Formula & Space group & System & lab value & Functional & Result \\
\hline
L21 CuNi$_{2}$Sn & - & uniaxial [110] strain of +1% & - & r²SCAN & density 9.604 g/cm³; mean distance to the nearest neighbour 2.561 Å; shortest distance from Sn to its first shell of neighbours 2.562 Å; longest distance from Sn to its first shell of neighbours 2.564 Å; mean transverse strain -0.446 % \\
Ge$_{2}$Ir$_{2}$Np & I4/mmm & - & - & r²SCAN & formation energy -0.7 eV/atom \\
C$_{9}$H$_{10}$N$_{2}$ & P2$_{1}$ & - & a = 6.048, b = 7.312, c = 9.024 Å (single crystal, 153 K, single-crystal X-ray diffraction, on the paper's own axes) & HSE06+D3 & lattice constant a 5.952 Å; lattice constant b 7.329 Å; lattice constant c 8.970 Å; density 1.261 g/cm³; mean distance to the nearest neighbour 1.095 Å; β of the conventional cell 100.1 ° \\
MnO$_{8}$Sc$_{2}$Te & Cmmm & ferromagnetic order & - & LDA+U & magnetic moment 0.2 μB/atom \\